Simulation summary

formula & space group & system & theory & result & experimental value \\
\hline
RbMgSbI6 & P312 & at 8 GPa & DFT-r2SCAN & length of lattice vector a 7.290 Å; unit cell dimension c 6.692 Å; density ρ 5.354 g/cc; average nearest-neighbor distance 2.845 Å; min. Rb–1NN distance 3.189 Å; first-shell Rb bond distance (max.) 3.189 Å & - \\
ZrTl2F6 & P-3m1 & at 5 GPa & DFT-r2SCAN & length of lattice vector a 5.918 Å; unit cell dimension c 4.577 Å; density ρ 7.344 g/cc; average nearest-neighbor distance 2.163 Å; min. F–1NN distance 2.006 Å; first-shell F bond distance (max.) 2.006 Å & - \\
HfZnN2 & I-42d & - & DFT-r2SCAN & length of lattice vector a 4.701 Å; unit cell dimension c 9.727 Å; density ρ 8.400 g/cc; average nearest-neighbor distance 2.055 Å; min. Hf–1NN distance 2.050 Å; first-shell Hf bond distance (max.) 2.050 Å & - \\
Zr2Si & I4/mcm & +0.8% biaxial strain in the (001) plane & DFT-r2SCAN & length of lattice vector a 6.681 Å; unit cell dimension c 5.274 Å; density ρ 5.939 g/cc; average nearest-neighbor distance 2.774 Å; min. Si–1NN distance 2.637 Å; first-shell Si bond distance (max.) 2.842 Å & unstrained Zr2Si (I4/mcm): a = 6.581, c = 5.372 Å (diffraction), density 5.99 g/cm³ \\
scandium monogermanide & Cmcm & +0.8% biaxial strain in the (001) plane & DFT-r2SCAN & length of lattice vector a 4.040 Å; length of lattice vector b 10.17 Å; unit cell dimension c 3.754 Å; density ρ 5.065 g/cc; average nearest-neighbor distance 2.700 Å; min. Sc–1NN distance 2.784 Å & ScGe (Cmcm): a = 4.007, b = 10.06, c = 3.762 Å (powder, diffraction, on the paper's own axes) \\
Rb2AsOF5 & I4mm & +1% biaxial strain in the (110) plane & DFT-r2SCAN & length of lattice vector a 5.905 Å; unit cell dimension c 9.082 Å; density ρ 3.744 g/cc; average nearest-neighbor distance 2.038 Å; min. Rb–1NN distance 2.995 Å; first-shell Rb bond distance (max.) 3.188 Å & - \\
TiGeO4 & Pmn21 & - & DFT-r2SCAN & length of lattice vector a 2.908 Å; length of lattice vector b 9.036 Å; unit cell dimension c 4.506 Å; density ρ 5.175 g/cc; average nearest-neighbor distance 1.899 Å & - \\
NbS2F2 & P-1 & at 1 GPa & r2SCAN+D3(BJ) & length of lattice vector a 5.274 Å; length of lattice vector b 5.832 Å; unit cell dimension c 6.601 Å; density ρ 4.024 g/cc; average nearest-neighbor distance 2.073 Å; min. Nb–1NN distance 2.110 Å & - \\
PdK2Se2 & Immm & - & DFT-r2SCAN & length of lattice vector a 3.770 Å; length of lattice vector b 7.428 Å; unit cell dimension c 9.680 Å; density ρ 4.197 g/cc; average nearest-neighbor distance 2.845 Å; average bond length from Se to its 2 closest atoms 2.499 Å & - \\
C40 tantalum digermanide & - & at 5 GPa & DFT-r2SCAN & length of lattice vector a 4.913 Å; unit cell dimension c 6.703 Å; density ρ 11.60 g/cc; average nearest-neighbor distance 2.639 Å; min. Ge–1NN distance 2.632 Å; first-shell Ge bond distance (max.) 2.864 Å & TaGe2 (CrSi2 type, P6222) at ambient pressure: density 11.392 g/cm³ (X-ray density); TaGe2 (P6222) at ambient pressure: a = 4.938, c = 6.73 Å (diffraction) \\
MoCrLa2O8 & C2 & - & DFT-PBEsol & length of lattice vector a 7.214 Å; length of lattice vector b 11.60 Å; unit cell dimension c 5.092 Å; density ρ 5.779 g/cc; average nearest-neighbor distance 1.889 Å; cell angle beta (conventional cell) 131.7 ° & - \\
CuNiRuTa & Pmmm & -0.8% biaxial strain in the (001) plane & DFT-r2SCAN & length of lattice vector a 3.473 Å; length of lattice vector b 3.759 Å; unit cell dimension c 4.005 Å; density ρ 12.84 g/cc; average nearest-neighbor distance 2.559 Å; min. Cu–1NN distance 2.559 Å & - \\
Cs2GeCl5Br & I4mm & - & DFT-r2SCAN & length of lattice vector a 7.433 Å; unit cell dimension c 10.28 Å; density ρ 3.483 g/cc; average nearest-neighbor distance 2.640 Å & - \\
Br3F & Cmc21 & - & HSE06+D3 & length of lattice vector a 7.478 Å; length of lattice vector b 8.605 Å; unit cell dimension c 7.799 Å; density ρ 3.424 g/cc; average nearest-neighbor distance 2.083 Å; min. F–1NN distance 1.840 Å & - \\
GaCu2Rh & P4/mmm & +1% uniaxial strain along [110] & DFT-r2SCAN & length of lattice vector a 3.614 Å; unit cell dimension c 3.891 Å; density ρ 9.794 g/cc; average nearest-neighbor distance 2.541 Å; min. Cu–1NN distance 2.541 Å; first-shell Cu bond distance (max.) 2.655 Å & - \\
GaNi2Y & P63/mmc & - & DFT-r2SCAN & length of lattice vector a 4.106 Å; unit cell dimension c 8.935 Å; density ρ 7.026 g/cc; average nearest-neighbor distance 2.509 Å & - \\
HfCdCu2Se2Te2 & Fmm2 & -0.5% biaxial strain in the (001) plane & DFT-r2SCAN & length of lattice vector a 8.475 Å; length of lattice vector b 8.534 Å; unit cell dimension c 11.94 Å; density ρ 6.393 g/cc; average nearest-neighbor distance 2.522 Å; min. Hf–1NN distance 2.536 Å & - \\
AuK2Cs3Sb2 & R-3m & +2.4% biaxial strain in the (0001) plane & DFT-r2SCAN & length of lattice vector a 6.400 Å; unit cell dimension c 29.20 Å; density ρ 4.412 g/cc; average nearest-neighbor distance 3.334 Å; min. K–1NN distance 3.577 Å; first-shell K bond distance (max.) 3.944 Å & - \\
Ga3Rh6Zr2Hf & Immm & at 2.5 GPa & DFT-r2SCAN & length of lattice vector a 4.200 Å; length of lattice vector b 6.921 Å; unit cell dimension c 12.59 Å; density ρ 10.78 g/cc; average nearest-neighbor distance 2.711 Å; min. Ga–1NN distance 2.707 Å & - \\
WYO4 & C2/c & - & DFT-r2SCAN & length of lattice vector a 6.763 Å; length of lattice vector b 10.99 Å; unit cell dimension c 5.035 Å; density ρ 7.705 g/cc; average nearest-neighbor distance 1.962 Å; cell angle beta (conventional cell) 129.2 ° & - \\
ZrSnO4 & C2/c & - & DFT-r2SCAN & length of lattice vector a 6.844 Å; length of lattice vector b 10.61 Å; unit cell dimension c 5.061 Å; density ρ 6.611 g/cc; average nearest-neighbor distance 2.029 Å; cell angle beta (conventional cell) 131.5 ° & - \\
1T-palladium diselenide & - & at 4 GPa & r2SCAN+D3(BJ) & length of lattice vector a 3.714 Å; unit cell dimension c 4.695 Å; density ρ 7.827 g/cc; average nearest-neighbor distance 2.504 Å; min. Pd–1NN distance 2.504 Å; first-shell Pd bond distance (max.) 2.504 Å & PdSe2 (distorted pyrite-type orthorhombic, Pbca) at ambient pressure: density 6.77 g/cm³ \\
orthorhombic iron ditelluride & - & at 4.5 GPa & DFT-r2SCAN & length of lattice vector a 5.169 Å; length of lattice vector b 6.159 Å; unit cell dimension c 3.822 Å; density ρ 8.489 g/cc; average nearest-neighbor distance 2.514 Å; min. Te–1NN distance 2.514 Å & FeTe2 (Pnnm) at ambient pressure: density 8.094 g/cm³ (300 K); FeTe2 (ε, oP6, Pnnm): a = 5.26 Å (on the paper's own axes) \\
GeGa2O4 & Ama2 & - & DFT-r2SCAN & length of lattice vector a 8.285 Å; length of lattice vector b 9.780 Å; unit cell dimension c 5.077 Å; density ρ 4.457 g/cc; average nearest-neighbor distance 1.835 Å; average bond length from Ga to its 4 closest atoms 1.845 Å & - \\